DFT results

At the HSE level, Al4Sb2O9 [Pbam] shows a calculated least direct gap of 4.22 eV.

According to r²SCAN+rVV10, CuSe2Cl [P21/c] has a field gradient Vzz at Cu of 4.43 10²¹ V/m², an asymmetry η of the gradient at Cu of 0.32, a quadrupole resonance frequency of ⁶³Cu of 11.98 MHz and a quadrupole coupling of ⁶³Cu of 23.56 MHz.

According to r²SCAN+rVV10, for its lowest face, RaAc2Te3S3 [Pmmn] has a surface energy of 0.53 J/m² and a work function of 4.98 eV.

At the r²SCAN+rVV10 level, Sb3AsO6 [P1] shows a lowest optical vibration at Γ of 58 cm⁻¹ and a highest vibration at Γ, with the longitudinal shift of 813 cm⁻¹.

According to r²SCAN fit to orders, mean field, AuCrSeS [R3m] (transition: Néel) has a mean-field Néel temperature by the fit to orders of 151 K.

At the r²SCAN level, ScAlSe2Br2 [P-3m1] (element: Se) shows a mean screening shift of Se 3d5/2 of 1.08 eV.

According to r²SCAN, ThPt3B [P4mm] has a density of 16.50 g/cm³, an energy above competing phases of -28 meV/atom, a cohesive energy of 6.83 eV/atom and a states at Fermi level of 0.51 per eV per atom.

According to HSE, AuAlTe2 [I-42d] has a calculated least direct gap of 1.19 eV.

According to rev-vdW-DF2, Cs4HgTeF4 [P3m1] has a volume of 30.0 Å³/atom.

According to Boltzmann equation in r²SCAN+rVV10, PdSeS [Pca21] has a mean lattice thermal conductivity at 300 K by the Boltzmann equation in r2SCAN of 12.28 W/(m K), a lattice thermal conductivity in its worst direction at 300 K by the Boltzmann equation in r2SCAN of 1.87 W/(m K) and a share of the lattice thermal conductivity that is tunnelling between modes at 300 K by the Boltzmann equation in r2SCAN of 0.0 %.

According to r²SCAN, CeTi2O6 [P-31m] has a volume of 12.1 Å³/atom. Measurements on CeTi2O6 (C2/c) find a volume of 12.28 Å³/atom (diffraction).

At the PBEsol, Reuss's bound at 300 K level, AcRu4P12 [Im-3] shows a Reuss bulk modulus at 300 K by PBEsol of 171.7 GPa.

According to r²SCAN+rVV10, CdSb7As [Cm] has a calculated band gap of 0.00 eV.

According to r²SCAN+rVV10, rock-salt RbBr [Fm-3m] has a magnetic moment of 0.00 μB/atom.

At the r²SCAN level, K2Na3Au5H15 [C2/m] shows a calculated band gap of 0.90 eV.

According to r²SCAN, Sr2ClF3 [P-3m1] has a volume of 17.5 Å³/atom.

According to r²SCAN+rVV10, Lu3C4I2 [C2/m] has a width of the clear window above the lowest plasmon of 0.38 eV, a width of the hyperbolic range of photon energy of 1.08 eV, a chroma C* of 63, a lightness L* of 77, a redness a* of 4 and a yellowness b* of 63.

According to r²SCAN, LiPbF3 [R3c] has a magnetic moment of 0.00 μB/atom.

At the r²SCAN level, Ta2MoS6 [P-62m] shows a formation energy of -1.10 eV/atom.

According to HSE, RaHI [P4/nmm] has a calculated least direct gap of 3.83 eV.

At the r²SCAN level, CaZn5 [P6/mmm] shows a phonon-limited resistivity at 300 K along the best direction in r2SCAN of 9.44 μΩ cm, a ratio of the highest to the lowest resistivity by direction in r2SCAN of 1.52, a phonon-limited resistivity at 77 K by Ziman's formula in r2SCAN of 2.24 μΩ cm, a rise of the phonon-limited resistivity with temperature at 300 K in r2SCAN of 0.35 % per K, a Drude lifetime of the electrons at 300 K of 10.1 fs and a plasma energy in r2SCAN of 6.30 eV.

According to HSE, KIn(CO3)2 [R-3] has a magnetic moment of 0.00 μB/atom.

At the the Bethe-Salpeter equation (on r²SCAN's bands, from G0W0's gap) level, GaSnO(BO3) [Pnma] (gap: G0W0) shows a calculated photon energy of the first bright exciton (counted from G0W0's gap) of 4.45 eV.

At the r²SCAN+rVV10 level, NaAcBi2Te [P4/nmm] shows a volume of 32.0 Å³/atom.

According to r²SCAN, from the optical spectrum, BaAl6Ge2 [P4/mmm] (wavelength: 354, thickness: 10) has a plasma energy of the free electrons of 5.74 eV.

According to a learned potential, which relaxed it where DFT didn't, Li2BiSe2Br [P-3m1] has a volume, as a learned potential alone relaxes it of 22.54 Å³ per atom, a formation energy, as a learned potential alone relaxes it of -1.078 eV per atom and an energy above rivals, as a learned potential alone relaxes it of 19 meV per atom.

At the r²SCAN level, TcRu2RhB6 [P3m1] shows a density of 8.21 g/cm³, an energy above competing phases of 74 meV/atom, a cohesive energy of 6.48 eV/atom and a states at Fermi level of 0.21 per eV per atom.

At the derived from G0W0 from r²SCAN level, CdInAsS [R3m] shows a calculated mismatch between the G0W0 gap and 2.3 eV of 1.26 eV.

At the DD-RSH-CAM with spin-orbit coupling level, InTeI [P3m1] shows a calculated band gap of 1.96 eV.

According to r²SCAN+rVV10, CaC2-type LuC2 [I4/mmm] has a magnetic moment of 0.00 μB/atom.

According to HSE, RbSbCl6 [C2/c] has a calculated least direct gap of 3.41 eV.

At the r²SCAN level, NaLi2PdAg2 [P4/mmm] shows a resistivity at 300 K of 5.2 μΩ cm.